formula & space group & system & theory & remark & volume [Å³ per atom] & lab value \\
\hline
Ni$_2$PdGe & P4/mmm, #123 & - & MACE-MPA-0 (machine-learned potential) & - & 12.7 & - \\
Ti$_3$Ru & Fm$\bar{3}$m, #225 & - & LAK & doubtful: the cells may be in different spin or electronic states, so their differences needn't come from the stated change & 16.1 & - \\
In$_{2}$AlGaAs$_{4}$ & P2/m & - & PET-MAD-S 1.6 (machine-learned potential) & - & 21.5 & - \\
CaZnPH & R$\bar{3}$m, #166 & - & B3PW91 & - & 16.9 & - \\
AgHgInS$_3$ & Cm, #8 & - & PET-OMat-S (machine-learned potential) & - & 25.8 & - \\
Pd$_6$CuAu$_2$Zn$_3$ & Cmmm, #65 & - & PBEsol & - & 14.3 & - \\
Ti$_4$CuAl$_3$ & P3m1, #156 & - & r2SCAN & - & 16.1 & - \\
BP & R-3m & - & GFN1-xTB (tight binding) & - & 12.1 & BP (F-43m): volume 11.68 Å³/atom (diffraction) \\
BaSrTe2O8 & R-3 & - & r2SCAN & - & 17.0 & - \\
MgCdSSe & P3m1, #156 & - & TPSSh & - & 26.0 & - \\
RuPb$_2$ & I4/mcm, #140 & under 4.5 GPa & PET-MAD-S 1.6 (machine-learned potential) & - & 21.1 & - \\
K$_2$ZrTaO$_6$ & Fm$\bar{3}$m, #225 & - & HSE06 & - & 13.6 & - \\